* Ni2In in Fd-3m: PET-OMat-S (machine-learned potential) lowest optical phonon at the zone centre (negative if imaginary) 70.45 cm⁻¹
* diindium pentatelluride in I4/m: PET-OMAD-S (machine-learned potential) (remark: without LO-TO splitting) highest zone-center phonon 188 cm-1
* CsCdAs in C2/m: LDA electron effective mass 0.14 m_e
* PtCl2Br2 in P2/m: rVV10 (remark: without LO-TO splitting) highest zone-center phonon 305 cm-1
* FrK2F3 in P-3m1: PBEsol elastic constant C33 43.44 GPa, elastic constant C44 18.04 GPa, Poisson's ratio (Hill average) 0.280, longitudinal speed of sound in a polycrystal 3.273 km/s, transverse speed of sound in a polycrystal 1.811 km/s, elastic Debye temperature 215.4 K
* LaCu4In in F-43m: PET-OMat-S (machine-learned potential) lowest optical phonon at the zone centre (negative if imaginary) 99.84 cm⁻¹
* TaRhCo4 in F-43m: PBEsol formation energy -0.19 eV/atom
* D022 niobium trialuminide, -2.4% biaxial strain in the (110) plane: optB88-vdW density of states within about 0.2 eV of the Fermi level 0.155 states/eV per atom, mean Fermi velocity 2.816 10⁵ m/s, energy relative to the unstrained cell 18.89 meV/atom, mean in-plane stress, positive in tension -8.224 GPa
* Ti2MnIr2CuGa2 in P-4m2: HSE06 volume 13.6 Å³/atom
* Ca3AuN in Pm-3m: r²SCAN (remark: without LO-TO splitting) highest zone-center phonon 331 cm-1
* Sr3Sc2Cu2O5Se2 in I4/mmm: PBEsol elastic Debye temperature 342.2 K
* InSbV2O8 in P2, on the lattice of BiSbV2O8: PET-MAD-S 1.6 (machine-learned potential) (remark: without LO-TO splitting) highest zone-center phonon 908 cm-1
* B1 gallium(III) nitride: r²SCAN (remark: without LO-TO splitting) highest zone-center phonon 264 cm-1 [observed: GaN (F-43m): highest zone-centre phonon = 552 cm⁻¹]
* Zr3CN2 in P-3m1, on the lattice of Ti3CN2: LDA calculated band gap 0.00 eV
* SrAuAs in P-6m2: PBEsol formation energy -0.93 eV/atom
* pyrite-type magnesium peroxide, -3% biaxial strain in the (001) plane: HISS calculated smallest direct gap 8.239 eV, energy relative to the unstrained cell 17.82 meV/atom, mean in-plane stress, positive in tension -10.78 GPa [observed: MgO2 (Pa-3): optical gap = 4.41 eV (nanostructure, UV-Vis absorption)]
* Sc4Pd3PtZn2 in Cm: PBEsol bulk modulus 122 GPa
* Rb2CaCl2I2 in I4/mmm, +1% biaxial strain in the (001) plane: LDA calculated band gap 3.96 eV
* Cu3Sn in P63/mmc: r2SCAN+SOC calculated band gap 0.00 eV [observed: Cu3Sn (Cmcm): band gap = 0 eV (metallic, no gap)]
* In3Ga2AsP4 in R3m: PET-MAD-S 1.6 (machine-learned potential) elastic constant C44 31.63 GPa, Poisson's ratio (Hill average) 0.276, Vickers hardness (empirical estimate) 5.285 GPa, longitudinal speed of sound in a polycrystal 4.896 km/s, transverse speed of sound in a polycrystal 2.724 km/s, elastic Debye temperature 312.9 K
* Au5Sn in C2/m: N12 formation energy -0.07 eV/atom [observed: Au5Sn (ζ′, hcp, R32): formation enthalpy = -34.8 kJ/mol]
* RuIrNi2Si8 in P4/mmm: r²SCAN density 6.280 g/cm³, mean distance to the nearest neighbour 2.362 Å, lattice constant a 5.497 Å, lattice constant c 5.559 Å, mean distance from the Ir site to its 8 nearest neighbours 2.446 Å
* Sr3CaTe4 in Cmmm: r²SCAN highest zone-centre vibration of the computed cell 176.9 cm⁻¹
* AgAlSe2 in P3m1, +1.5% uniaxial strain along [1-100], other dimensions held: MACE-MPA-0 (machine-learned potential) energy relative to the unstrained cell 1.067 meV/atom, uniaxial stress, positive in tension 0.988 GPa
* ScNiSn in F-43m: MS2 volume 19.0 Å³/atom [observed: ScNiSn (Pnma): volume = 18.03 Å³/atom (diffraction)]
* K3MgCoBiO6 in C2: HSE06 lattice constant a 5.572 Å, lattice constant b 9.666 Å, lattice constant c 6.342 Å, density 5.137 g/cm³, mean distance to the nearest neighbour 2.267 Å, β of the conventional cell 106.9 °
* ZrRh2Ni in P4/mmm: AM05 formation energy -0.61 eV/atom
* Sn2GeSi in R3m: LDA elastic constant C44 31.01 GPa, Poisson's ratio (Hill average) 0.260, Vickers hardness (empirical estimate) 5.168 GPa, longitudinal speed of sound in a polycrystal 4.539 km/s, transverse speed of sound in a polycrystal 2.586 km/s, elastic Debye temperature 283.8 K
* Ba3In4O9 in R-3: SCAN+rVV10 (remark: doubtful: it includes the strain energy of another functional's geometry) formation energy -2.33 eV/atom
* ScSb2InO6 in R3: PBEsol static dielectric constant 12.8
* Ba4SrTe5 in R-3m, +1.2% uniaxial strain along [0001]: r²SCAN energy relative to the unstrained cell 0.658 meV/atom, uniaxial stress, positive in tension 0.417 GPa
* Ti2InC in P63/mmc, +2.4% biaxial strain in the (10-10) plane: PBEsol electron-phonon coupling constant λ 0.132, electrons' mean free path at 300 K 16.84 nm